{"compound": "δ-WN(11-20) surface", "system": "7.1 Å film", "method": "DFT (PBEsol)", "DOS near E_F (about ±0.2 eV) [states/eV per atom]": 0.604}
{"compound": "wurtzite InP", "space_group": "P63mc", "system": "(10-10) surface, 3.6 Å film", "method": "hybrid DFT (HSE06)", "calculated band-gap energy [eV]": 2.5, "lab value": "InP (P63mc): band gap = 1.42 eV (nanostructure, 300 K, photoluminescence)"}
{"compound": "In3TeSeS", "space_group": "Cm", "system": "nanosheet, 2 layers", "method": "PET-MAD-S 1.6+D3(BJ) (machine-learned potential)", "cleaving energy [J/m²]": 0.3}
{"compound": "AgAu3Hg4Te4I4", "space_group": "Pm", "method": "PET-OMAD-S (machine-learned potential)", "incompressibility [GPa]": 26}
{"compound": "CsCl-type AgSc(110) surface", "system": "9.6 Å film", "method": "DFT (PBE)", "calculated band-gap energy [eV]": 0.0}
{"compound": "Mn-Fe-Pt-Ni compound MnFePtNi5", "space_group": "P4/mmm", "method": "DFT (PBEsol)", "DOS near E_F (about ±0.4 eV) [states/eV per atom]": 0.932, "spin polarization near the Fermi level [%]": -19.53, "largest atomic spin magnetic moment [μ_B]": 3.270}
{"compound": "MoSSe", "space_group": "P-3m1", "system": "neutral interstitial Mo (Mo_i), 24-atom cell, from the pure elements", "method": "PBE+D3(BJ)", "remark": "doubtful: the cell isn't fully relaxed", "E_f [eV]": 1.6}
{"compound": "Si3C", "space_group": "R3m", "method": "DFT (PBE)", "DOS near E_F (about ±0.2 eV) [states/eV per atom]": 0.187, "average Fermi velocity [10⁵ m/s]": 6.434}
{"compound": "TiCoGe (titanium cobalt germanide)", "space_group": "P-62m", "method": "DFT (PBE)", "DOS near E_F (about ±0.4 eV) [states/eV per atom]": 0.776, "spin polarization near the Fermi level [%]": 2.39, "largest atomic spin magnetic moment [μ_B]": 0.094}
{"compound": "V-Ga compound V3Ga", "space_group": "Cmmm", "system": "(010) slab, 4.2 Å film", "method": "RPBE+SOC", "work function [eV]": 4.4}
{"compound": "Au-Ag compound AuAg3", "space_group": "R-3m", "system": "(11-20) slab, 8.8 Å film", "method": "DFT (PBE)", "remark": "doubtful: the k-mesh, or the interpolation on it, may be too coarse", "DOS near E_F (about ±0.2 eV) [states/eV per atom]": 0.275}
{"compound": "NbTiCN(010) surface", "space_group": "C2/m", "system": "7.7 Å film", "method": "DFT (PBEsol)", "work function [eV]": 3.6}
{"compound": "ReWS4 (rhenium tungsten sulfide)", "space_group": "Pm", "system": "nanosheet, 1 layer", "method": "DFT (PBE)", "remark": "doubtful: it includes the strain energy of another functional's geometry", "E_f [eV/atom]": -0.5}
{"compound": "Ir-Sn compound IrSn2", "space_group": "Fm-3m", "system": "(111) slab, 7.3 Å film", "method": "DFT-LDA", "remark": "doubtful: it includes the strain energy of another functional's geometry", "γ_surf [J/m²]": 0.9}
{"compound": "gamma′-Co3Ta(111) surface", "system": "8.3 Å film", "method": "WC", "DOS near E_F (about ±0.2 eV) [states/eV per atom]": 1.580}
{"compound": "Ga2CdO4 spinel", "system": "Ga-site Zn (ZnGa), 1 in 8", "method": "DFT (PBE)", "total spin moment m_s of the cell [μ_B]": 0.999, "largest atomic spin magnetic moment [μ_B]": 0.120}